Simulation summary

## ZrSSe [No. 156], freestanding sheet, 3-layer stack
r2SCAN+D3(BJ) results
electron effective mass: 0.49 m0

## CoMo [No. 123], (101)-oriented surface, 4.3 Å thick film
PBEsol results
theoretical band-gap energy: 0.00 eV

## cubic BaTiO3 [Pm-3m]
r2SCAN results
mean high-frequency relative permittivity: 6.049
direction-averaged n(0): 2.459
birefringence Δn (ne − no): 0.000
experiment: refractive index = 2.4 (cubic perovskite, single crystal, paraelectric phase); BaTiO3 (P4mm): electronic permittivity = 5.8 (square of refractive index), size of the birefringence = 0.097 (single crystal, at 450 nm)

## vacancy-ordered double perovskite SnCs2Cl6 [No. 225]
rSCAN results
ΔHf: -1.77 eV per atom

## Al3GaO6 [Cm], neutral Li interstitial, 30-atom cell
PBE results
largest displacement of a host atom: 0.207 Å

## ordered Al0.2Sc0.8N [No. 87]
PBEsol results
mean atomic volume: 10.6 Å³/atom

## 3R-MoSe2 [No. 160], freestanding sheet, 3-layer stack
HSE06@PBE results
theoretical band-gap energy: 1.38 eV
experiment: MoSe2 (3-layer polytype, R3m): optical gap = 1.51 eV (nanostructure, 2 layers, photoluminescence)

## CoWHf [No. 69], (110)-oriented surface, 4.3 Å thick film
MACE-MPA-0 (machine-learned potential) results
surface energy per unit area: 2.05 J/m²